formula  space group  system  theory  remark  result  measured
cubic CoLiNiSn  #216  no spin  r²SCAN  -  ρ_calc 7.84 g/cm³; energy of cohesion 3.59 eV/atom; total density of states (TDOS) at EF 0.647 per eV per atom  -
orthorhombic Cl3GeH  #62  -  r2SCAN+rVV10  -  V/N 23.8 Å3/atom  -
tetragonal BaO6PbTi2  #99  -  r²SCAN  -  computed band gap 2.10 eV  -
LaYIr3Si  R-3m  -  r²SCAN  -  V/N 18.0 Å3/atom  -
tetragonal Fe2I2O  #139  -  r²SCAN  -  total magnetic moment per atom 0.00 μB per atom  -
tetragonal Br2FFeRb  #139  -  r²SCAN  -  total magnetic moment per atom 0.00 μB per atom  -
MnCr4S8  F-43m  -  r²SCAN  -  formation enthalpy -0.95 eV/atom  -
orthorhombic Sr(N3)2 (strontium azide)  #70  compare: mixture  PBEsol against the same mixture  -  energy above the competing phase assemblage at the GGA-PBEsol level 9 meV/atom  -
tetragonal CsF7W2  #123  -  r2SCAN+U+rVV10  -  V/N 18.4 Å3/atom  -
monoclinic KS4ScSn  #11  -  PBE  -  V/N 27.0 Å3/atom  -
monoclinic S11SeV6  #6  -  r2SCAN+rVV10  -  ρ_calc 3.80 g/cm³; ΔE vs. competing phases 27 meV/atom; energy of cohesion 4.71 eV/atom  -
rhombohedral Al3F12Rb2Tl  #166  no spin  r²SCAN  -  ρ_calc 4.30 g/cm³; energy of cohesion 4.89 eV/atom  -
orthorhombic Be2CoO3  #36  double counting: following, kelvin: 600  PBEsol+DMFT at 600 K  -  relative DMFT spectral weight of the magnetic ions at the poorer gap edge (taken as 0 for no gap or a gap set by a wide band) 83 %; DMFT lasting moment m averaged over the Co sites 2.9 μ_B  -
monoclinic Be2F5K  #5  -  r²SCAN  -  ρ_calc 2.44 g/cm³; ΔE vs. competing phases -2 meV/atom; energy of cohesion 5.04 eV/atom  -
tetragonal BiFMnSr  #129  -  r²SCAN  -  total magnetic moment per atom 0.00 μB per atom  -
Ba2CrRuO6  R-3m  -  r2SCAN+U  -  total magnetic moment per atom 0.00 μB per atom  -
tetragonal F6MnPdTl2  #139  -  r2SCAN+U fit to orders  -  spin-wave bandwidth (total-energy mapping method) 6 meV; Weiss constant from a fit to ordered spin states -73 K; Néel temperature in the mean-field approximation from a fit to the energies of magnetic configurations 38 K  -
cubic InO(OH) (indium oxyhydroxide)  #198  -  r²SCAN  -  ρ_calc 6.44 g/cm³; ΔE vs. competing phases 35 meV/atom; energy of cohesion 4.14 eV/atom  InO(OH) (Pmn21): density 6.25 g/cm³ (X-ray density)
VP2O7  C2  -  r2SCAN+U  -  V/N 11.1 Å3/atom  VP2O7 (P21): volume 12.38 Å³/atom (diffraction)
HfHO  P4/nmm  -  r²SCAN  -  total magnetic moment per atom 0.00 μB per atom  -
tetragonal AsCrCs  #129  -  r²SCAN  -  ρ_calc 3.67 g/cm³; energy of cohesion 2.79 eV/atom; total density of states (TDOS) at EF 0.403 per eV per atom  -
orthorhombic ordered Cd0.5Zn0.5As2  #22  -  r²SCAN  -  computed minimum direct band gap 1.21 eV  -
RbCuGeS3  P2221  -  HSE06  -  computed minimum direct band gap 2.23 eV  -
monoclinic Br6ClHf2  #5  gap: HSE06, wavelength: 589, thickness: 500  r2SCAN+rVV10 with independent particles and HSE06's gap, where absorption reaches 1 per μm  by direct transitions alone, 0.06 eV above the indirect gap  absorption onset (α = 1 μm⁻¹) 1.70 eV  -